DFT results

With r2SCAN+rVV10, we obtain for Sn3Si4C3Ge4 (R3m) an atomic volume of 18.3 Å3/atom.
In experiments on MgTiO3 (R-3) at ambient pressure, the volume is 10.26 Å³/atom (diffraction). With rigid-ion Morse (force field), we obtain for MgTiO3 (I4/mcm) (at 4 GPa) an atomic volume of 10.4 Å3/atom.